First-principles data

| Crystal | Space group | lab value | Method | Volume [Å³/atom] |
|---|---|---|---|---|
| wolframite-type MgMoO4 | P2/c | MgMoO4 (C2/m): volume 13.23 Å³/atom (293 K, diffraction) | HSE06 hybrid DFT | 10.8 |
| In3 K1 Mg3 Na2 Pb3 Se12 | P2/m | - | r2SCAN meta-GGA | 25.0 |
| Hg2 Po1 S1 | I-42d | - | r²SCAN+rVV10 | 31.2 |
| bismuth zinc titanate | I4mm | - | r²SCAN+U | 13.3 |